## α-MoSi2 (I4/mmm)
LDA results
volume: 13 Å³ per atom
lab value: volume 13.42 Å³/atom (diffraction)

## ZrSe2, sheet, +6% uniaxial strain in its plane, at right angles to a shortest lattice vector
PBEsol results
electron affinity: 5.2 eV